## willemite-II Si3N4, neutral silicon monovacancy, 28-atom cell
DFT (PBEsol) results
computed maximum gap around the Fermi energy: 3.240 eV
computed occupied-unoccupied gap: 0.000 eV
observed: undoped Si3N4 (amorphous): band gap 5.0 eV (stoichiometric)

## TiSiC2 (space group P3m1), neutral carbon monovacancy (next to 1 Si and 3 Ti), 36-atom cell
DFT (PBE) results
computed maximum gap around the Fermi energy: 0.769 eV
computed occupied-unoccupied gap: 0.000 eV

## In4S5Se (space group C2), neutral selenium on the sulfur site (site 1 of 3), 40-atom cell
hybrid DFT (HSE06) results
remark: doubtful: the k-points may have missed a band edge, or a crossing of bands
computed maximum gap around the Fermi energy: 1.208 eV
computed occupied-unoccupied gap: 1.208 eV

## Mo2SSe3 (space group P3m1), neutral selenium on the molybdenum site (next to 3 S and 3 Se), 24-atom cell
DFT (PBE) results
computed maximum gap around the Fermi energy: 0.352 eV
computed occupied-unoccupied gap: 0.000 eV

## SiPCl (space group P1), bromine incorporated on the chlorine sublattice, 1 in 10
hybrid DFT (HSE06) results
computed maximum gap around the Fermi energy: 1.164 eV
computed occupied-unoccupied gap: 1.164 eV

## Y2Sc3AlN6 (space group C2/m), neutral scandium monovacancy (site 2 of 2), 36-atom cell
DFT (r2SCAN) results
remark: doubtful: the moment doesn't fit the electron count, so bands are partly filled on this k-mesh
computed maximum gap around the Fermi energy: 0.754 eV
computed occupied-unoccupied gap: 0.000 eV

## NbVO5 (space group Cc), nitrogen incorporated on the oxygen sublattice (site 3 of 5), 5% N
DFT (r2SCAN) results
remark: doubtful
computed maximum gap around the Fermi energy: 1.247 eV

## BiSbTe3, neutral tellurium on the bismuth site in a sheet, 35-atom cell
PBEsol+D3(BJ) results
computed maximum gap around the Fermi energy: 0.612 eV
computed occupied-unoccupied gap: 0.000 eV

## Zn2SSe (space group Cm)
hybrid DFT (HSE06) results
computed maximum gap around the Fermi energy: 2.939 eV
computed occupied-unoccupied gap: 2.939 eV

## MnBi2Te4, sheet
DFT (PBE) results
computed maximum gap around the Fermi energy: 0.610 eV
computed occupied-unoccupied gap: 0.610 eV

## Bi2InSbTe6, 2D sheet
LAK results
computed maximum gap around the Fermi energy: 0.826 eV
computed occupied-unoccupied gap: 0.826 eV

## Cd5SeTe4 (space group Cm)
DFT (PBE) results
computed maximum gap around the Fermi energy: 0.482 eV
computed occupied-unoccupied gap: 0.482 eV
observed: Cd5SeTe4 (alloy, F-43m): band gap 1.43 eV (photoluminescence)

## WMo3S3Se5 (space group P3m1)
DFT-LDA results
computed maximum gap around the Fermi energy: 0.601 eV
computed occupied-unoccupied gap: 0.601 eV

## Na2SnWO6 (space group R-3)
BLYP results
computed maximum gap around the Fermi energy: 2.736 eV
computed occupied-unoccupied gap: 2.736 eV

## Ga7AlAs8 (space group Pm)
HSE06@PBE results
computed maximum gap around the Fermi energy: 1.323 eV
computed occupied-unoccupied gap: 1.323 eV

## AlNbO4 (space group I-4m2), neutral O interstitial, 30-atom cell
BLYP results
computed maximum gap around the Fermi energy: 1.622 eV
computed occupied-unoccupied gap: 1.622 eV

## orthorhombic CaCl2 (space group Pnnm)
PBEsol+D3(BJ) results
computed maximum gap around the Fermi energy: 5.345 eV
computed occupied-unoccupied gap: 5.345 eV
observed: band gap 10.5 eV (single crystal, XPS and quantum yield)

## In2GaN3 (space group P3m1)
hybrid DFT (HSE06) results
remark: doubtful
computed maximum gap around the Fermi energy: 0.954 eV

## CsCl (space group Pm-3m), bromine incorporated on the chlorine sublattice, 1 in 16
DFT (PBEsol) results
computed maximum gap around the Fermi energy: 4.983 eV
computed occupied-unoccupied gap: 4.983 eV
observed: undoped CsCl (Pm-3m): band gap 8.4 eV (approximate, exciton absorption not clearly separated, optical absorption)

## ScInGa2O6 (space group R3), Sn substituting for Ga (site 2 of 2), 25% Sn
DFT (PBE) results
computed maximum gap around the Fermi energy: 1.861 eV
computed occupied-unoccupied gap: 0.000 eV

## Na2PdC2 (space group P-3m1), under -1.2% of biaxial strain in the (0001) plane (on the ordered crystal's own axes)
DFT (PBE) results
computed maximum gap around the Fermi energy: 0.873 eV
computed occupied-unoccupied gap: 0.873 eV
observed: unstrained Na2PdC2 (P-3m1): smallest direct gap 2.09 eV (powder, diffuse reflectance)

## Bi2Te3, zinc incorporated on the bismuth sublattice in a sheet, 25% Zn
WC results
computed maximum gap around the Fermi energy: 1.060 eV
computed occupied-unoccupied gap: 0.000 eV

## HfSn3O8 (space group P2/m), indium incorporated on the tin sublattice (site 2 of 2), 1 in 6
DFT (PBE) results
computed maximum gap around the Fermi energy: 1.578 eV
computed occupied-unoccupied gap: 0.000 eV

## MgCdSTe (space group P3m1), silver incorporated on the cadmium sublattice, under +1% of biaxial strain in the (0001) plane (on the ordered crystal's own axes), 25% Ag
DFT (PBE) results
computed maximum gap around the Fermi energy: 0.918 eV
computed occupied-unoccupied gap: 0.000 eV

## Mo2Se3Te (space group P3m1), bismuth incorporated on the selenium sublattice (site 2 of 3), 1 in 12
B3LYP results
computed maximum gap around the Fermi energy: 0.677 eV
computed occupied-unoccupied gap: 0.000 eV
observed: Mo2Se3Te (alloy, P63/mmc): optical gap 1.42 eV (1 layer, photoluminescence peak)

## Mg2AsI (space group P3m1), neutral arsenic monovacancy, 36-atom cell
DFT (PBEsol) results
computed maximum gap around the Fermi energy: 1.133 eV
computed occupied-unoccupied gap: 0.000 eV

## SbInSeTe2, 2D sheet
DFT-LDA results
computed maximum gap around the Fermi energy: 0.473 eV
computed occupied-unoccupied gap: 0.473 eV

## YH3O3 (space group P6_3), calcium incorporated on the yttrium sublattice, 1 in 4
DFT (PBE) results
remark: doubtful: the moment doesn't fit the electron count, so bands are partly filled on this k-mesh
computed maximum gap around the Fermi energy: 4.349 eV
computed occupied-unoccupied gap: 0.000 eV

## GaAl2PAs2 (space group P3m1), neutral Al vacancy (next to 1 As and 3 P), 24-atom cell
WC results
computed maximum gap around the Fermi energy: 1.166 eV
computed occupied-unoccupied gap: 0.000 eV

## InAl4Sb5 (space group Cm), tin incorporated on the aluminum sublattice (site 3 of 4), 1 in 12
DFT (PBE) results
remark: doubtful
computed maximum gap around the Fermi energy: 0.379 eV

## MgZnO2 (space group P-4m2)
PBE0@PBE results
computed maximum gap around the Fermi energy: 4.488 eV
computed occupied-unoccupied gap: 4.488 eV
observed: Mg0.5Zn0.5O (alloy): band gap 4.5 eV (film, metastable solid solution)

## LuSH (space group P4/nmm), neutral sulfur monovacancy, 24-atom cell
r²SCAN+D3(BJ) results
computed maximum gap around the Fermi energy: 1.000 eV
computed occupied-unoccupied gap: 0.000 eV